* HfN in P6_3/mmc: r²SCAN bulk modulus 274 GPa [measured: HfN (Fm-3m): bulk modulus = 260 GPa]
* Ir2K6O9 in Pmmn: r²SCAN bulk modulus 37 GPa